BaHfO6SrTi in P4/nmm, No. 129 was studied in DFT-PBEsol (remark: doubtful), where its average electron effective mass equals 0.66 mₑ. ordered Al0.5Ga0.5P in Pmmn, No. 59 was studied in DFT-PBEsol, where its cell volume per atom equals 16.3 Å^3/atom. PtPb4 in P4/nbm (at 4.5 GPa) was studied in DFT-PBEsol, where its cell volume per atom equals 24.9 Å^3/atom. Measurements on PtPb4 (P4/nbm) at ambient pressure find a volume of 26.55 Å³/atom (diffraction). Within PET-OMAD-S (machine-learned potential), TaNbP2 in P4/mmm (remark: without LO-TO splitting) is found to have a top zone-centre optical mode of 371 cm⁻¹. Within PBEsol+U+SOC, PbSeTeZn in P3m1, No. 156 is found to have a harmonic mean of the directional hole effective masses of 0.462 mₑ. Within DFT-PBEsol, ordered WGe0.5Si1.5 in Cm, No. 8 (+2% strain along the [001] axis, no transverse cell relaxation) is found to have a DOS within ~0.2 eV of EF of 0.122 states/eV per atom, a ΔE vs. the undeformed cell of 6.822 meV/atom and a σ (uniaxial, tension positive) of 7.857 GPa. Within PET-OMAD-S (machine-learned potential), AlCuTe2 in R-3m, No. 166 is found to have a formation energy of -0.14 eV/atom. Within DFT-PBEsol, SnSi3O8 in C2 (on the lattice of GeSi3O8) is found to have a computed minimum direct band gap of 3.514 eV. ordered Hf0.75Zr0.25O2 in Cmmm, No. 65 (pressure: 10 GPa) was studied in DFT-PBEsol (remark: doubtful), where its average electron effective mass equals 0.83 mₑ. AlBa2O6Ta in P4/mmm, No. 123 was studied in DFT (LDA), where its formation energy equals -3.35 eV/atom. Within DFT-PBE, ClLiNiO6 in P312, No. 149 (remark: doubtful) is found to have a low-frequency dielectric constant of 16.1. Within DFT-PBEsol, CoNiO4Pd2 in P2/m, No. 10 (under uniaxial strain of -4.5% in the [001] direction) is found to have a computed bandgap energy of 0.00 eV. Within vdW-DF-cx, AlGaIn2N4 in I-42m, No. 121 is found to have a computed minimum direct band gap of 0.655 eV. γ′-Fe4C in Pm-3m was studied in AM05, where its computed bandgap energy equals 0.00 eV. Pd was studied in optB86b-vdW, where its cell volume per atom equals 14.9 Å^3/atom. In experiments on it, the volume is 14.71 Å³/atom (diffraction). ordered Hg0.5Zn0.5Se in P63mc, No. 186 was studied in r2SCAN+D3(BJ), where its C33 equals 107.7 GPa, its C44 equals 17.26 GPa, its νH equals 0.351, its vL (polycrystal) equals 3.489 km/s, its polycrystalline shear wave velocity equals 1.673 km/s and its elastic-constant Debye temperature TD equals 190.2 K. NbS5Se3W3 in Pm, No. 6 (+1.5% equibiaxial strain in (001)) was studied in PBE+D3(BJ) (remark: doubtful), where its DOS within ~0.4 eV of EF equals 0.256 states/eV per atom. NNbTa in P3m1, No. 156 was studied in DFT-PBE, where its DOS within ~0.2 eV of EF equals 0.400 states/eV per atom, its average Fermi velocity equals 6.230 10⁵ m/s, its Drude ħω_p (rms average over x, y and z) equals 5.842 eV, its free-carrier plasma energy in the ab plane equals 5.606 eV, its intraband plasma frequency ωp (E ∥ c) equals 6.286 eV and its (ρλ)_avg over directions equals 10.24 10⁻¹⁶ Ω m². Ni3Sn in Pmmn, No. 59 was studied in DFT (LDA) (remark: doubtful), where its DOS within ~0.2 eV of EF equals 0.617 states/eV per atom. O6Si2Sn in C2, No. 5 (-1.2% equibiaxial strain in (100)) was studied in rigid-ion Morse (force field), where its cell volume per atom equals 14.5 Å^3/atom. CGeSn2 in Pmn21, No. 31 was studied in PET-OMAD-S (machine-learned potential), where its formation energy equals 0.53 eV/atom. Hf2N5Nb2Zr in R3m, No. 160 was studied in DFT (LDA), where its DOS within ~0.2 eV of EF equals 0.360 states/eV per atom. Within DFT-PBE, GaAlN2 in P3m1 is found to have a lowest Γ-point phonon frequency excluding acoustic modes (imaginary reported as negative) of 198.0 cm⁻¹. HfTiO4 in I-4m2 (+1.5% shear strain between [110] and [001]) was studied in MACE-MPA-0+D3(BJ) (machine-learned potential) (remark: doubtful: the cells may differ in a second way, such as a distortion that only some of them made, so their differences needn't come from the stated change), where its ΔE vs. the undeformed cell equals -0.273 meV/atom and its shear stress component equals 1.149 GPa. Within PBE+D3, SnNCl in P3m1 (-1% uniaxial strain along [1-100]) is found to have a ΔE vs. the undeformed cell of 0.763 meV/atom and a σ (uniaxial, tension positive) of -1.212 GPa. Within DFT-r2SCAN, beta-AlLi in Fd-3m, No. 227 is found to have a DOS within ~0.2 eV of EF of 0.130 states/eV per atom. Within optB88-vdW, antiperovskite La3InN in Pm-3m is found to have a computed bandgap energy of 0.00 eV. Within DFT-PBE, GdNaS2 in R-3m, No. 166 is found to have a largest atomic spin magnetic moment of 6.924 μ_B. Within PET-OMat-S (machine-learned potential), AlBi2Sc in R3m, No. 160 (remark: without LO-TO splitting) is found to have a top zone-centre optical mode of 263 cm⁻¹. beta-quartz O2Si (+0.5% equibiaxial strain in (0001)) was studied in DFT-PBEsol (remark: without LO-TO splitting), where its top zone-centre optical mode equals 1174 cm⁻¹. Experimentally, unstrained O2Si (rutile (stishovite), P42/mnm) has a highest zone-centre phonon of 967 cm⁻¹ (Raman scattering). Ge5Se6Sn in Pm, No. 6 (ε_biax = +1% in the (001) plane, all other strains zero) was studied in DFT-PBE, where its computed minimum direct band gap equals 0.158 eV. Within DFT (LDA), CoFePt in C2/m, No. 12 (remark: doubtful: it includes the strain energy of another functional's geometry) is found to have a formation energy of 0.01 eV/atom.